r²SCAN run on MoV8 (I4/mmm) finished: lattice constant a = 9.010 angstrom, unit-cell edge length c = 2.992 angstrom, theoretical density = 6.884 g/cm³, average nearest-neighbor distance = 2.565 angstrom, closest atom–atom distance = 2.551 angstrom
SCAN+rVV10 run on yttrium hexaboride (YB6) (Pm-3m), (110)-oriented surface, 14.4 Å film finished: electronic density of states near the Fermi level (within about 0.2 eV) = 0.172 states/eV per atom
PET-OMat-S (machine-learned potential) run on CrHf2N4Zr (Pmmm) finished: GH = 125.6 GPa, polycrystalline Young's modulus (Hill) = 323.4 GPa, Voigt-Reuss-Hill Poisson ratio ν_VRH = 0.287, longitudinal wave speed cL in a polycrystal = 6.391 km s⁻¹, polycrystalline shear wave velocity = 3.491 km s⁻¹, Debye temperature from elastic wave velocities = 518.0 K
HSE06 run on Y6C2NTe3, (010) film, about 11 Å thick ({11-20} on the underlying hexagonal axes) finished: electronic density of states near the Fermi level (within about 0.2 eV) = 0.325 states/eV per atom
BEEF-vdW run on Al3CuPt4 (C2/m), tin-for-aluminum substitution (Sn_Al) (next to 4 Al and 8 Pt), 1 in 12 finished: electronic density of states near the Fermi level (within about 0.4 eV) = 0.324 states/eV per atom
HSE06 run on Al4AsInP4 (11-20) (R3m), 5.9 Å film finished: surface energy per unit area = 0.91 J m⁻²
r²SCAN run on Ca3N3Nb (Cmcm), carbon-for-nitrogen substitution (C_N) (6-fold site), 1 in 12 (remark: doubtful: the cells may be in different spin or electronic states, so their differences needn't come from the stated change) finished: total magnetization of the cell = 0.333 μB, maximum spin magnetic moment on a single atom = 0.082 μB
PBEsol run on potassium hexafluoroarsenate (KAsF6) (C2/m) finished: volume = 15.7 Å³/atom [lab value: KAsF6 (R-3): volume = 14.17 Å³/atom (291 K, diffraction)]